Computed values

With PBE, we obtain for monoclinic scandium tantalate (P2₁, No. 4) a mean atomic volume of 11 Å³ per atom.
Calculations on tetragonal ordered Sn₀.₅Ge₀.₅O₂ (P4̄2₁m, No. 113) with r2SCAN yield a mean atomic volume of 11 Å³ per atom.
With PBEsol, we obtain for tetragonal NbHfCN (P4/mmm, No. 123) a mean atomic volume of 11 Å³ per atom.
Calculations on tetragonal ordered HgS₀.₈Te₀.₂ (I4̄m2, No. 119) (biaxial ε_∥ = +3%, (100) plane) with r2SCAN yield a mean atomic volume of 29 Å³ per atom.
Calculations on 1T-SnSe2 (P-3m1) with PBE+D3(BJ) (remark: doubtful) yield a mean atomic volume of 25 Å³ per atom. Experimentally, it has a volume of 25.64 Å³/atom (diffraction).
With RPBE, we obtain for Co4HfTiSi4 (Cmmm) a mean atomic volume of 13 Å³ per atom.
Calculations on Pb2SnSSe2 (Immm) (+1.5% uniaxial strain along [100]) with r2SCAN+rVV10 yield a mean atomic volume of 27 Å³ per atom.
Calculations on Ga4PN3 (P-43m) with PBEsol yield a mean atomic volume of 13 Å³ per atom.
Calculations on rutile tungsten dioxide with PET-MAD-S 1.6 (machine-learned potential) yield a mean atomic volume of 11 Å³ per atom. In the lab, WO2 (P21/c) shows a volume of 11.09 Å³/atom (diffraction).
With GFN1-xTB (tight binding), we obtain for monoclinic ordered Ge₀.₂₅Si₀.₇₅ (C2/m, No. 12) (at 1 gigapascals) a mean atomic volume of 22 Å³ per atom.
Calculations on anatase HfO2 (I41/amd) (-3% biaxial strain in the (001) plane) with PBE yield a mean atomic volume of 14 Å³ per atom. In the lab, unstrained HfO2 (P21/c) shows a volume of 11.53 Å³/atom (diffraction).
With PET-OMAD-S (machine-learned potential), we obtain for orthorhombic ordered Nb₀.₂₅Ta₀.₇₅Si (Pmm2, No. 25) a mean atomic volume of 16 Å³ per atom.